1. VO(OH) [Pc]: r2SCAN+U formation enthalpy -2.00 eV atom⁻¹
2. Li<sub>2</sub>Se<sub>2</sub> [R-3m, no. 166]: r2SCAN+D4 formation enthalpy -0.92 eV atom⁻¹
3. ordered Ba<sub>0.5</sub>Sr<sub>0.5</sub>OsIrB<sub>2</sub> [P-4m2, no. 115]: r2SCAN formation enthalpy -0.46 eV atom⁻¹
4. Li<sub>2</sub>CaYPd<sub>2</sub>SnSb [P-4m2, no. 115]: r2SCAN+rVV10 formation enthalpy -0.85 eV atom⁻¹
5. ordered Cs<sub>2</sub>Ga<sub>0.5</sub>Al<sub>0.5</sub>Bi<sub>2</sub> [Pnma, no. 62]: r2SCAN formation enthalpy -0.47 eV atom⁻¹
6. ZnIn2SnAs4 [I-4]: rev-vdW-DF2 formation enthalpy -0.19 eV atom⁻¹
7. Tl<sub>2</sub>Hg<sub>4</sub>AlBr<sub>3</sub>Cl<sub>6</sub> [P-1, no. 2]: HSEsol formation enthalpy -0.95 eV atom⁻¹
8. Ti<sub>5</sub>Si<sub>4</sub> [Pnma, no. 62]: r2SCAN formation enthalpy -0.81 eV atom⁻¹ [expt.: Ti5Si4 (P41212): formation enthalpy = -683 kJ/mol (mass spectrometry)]
9. K3Nb3O6(BO3)2 [P31m]: r2SCAN formation enthalpy -2.75 eV atom⁻¹
10. Ni<sub>2</sub>RuAl<sub>3</sub> [P-3m1, no. 164]: r2SCAN formation enthalpy -0.69 eV atom⁻¹
11. Sr<sub>2</sub>TiWO<sub>6</sub> [Fm-3m, no. 225]: r2SCAN formation enthalpy -3.04 eV atom⁻¹
12. LiAgSe [P6<sub>3</sub>/mmc, no. 194]: r2SCAN+D4 formation enthalpy -0.62 eV atom⁻¹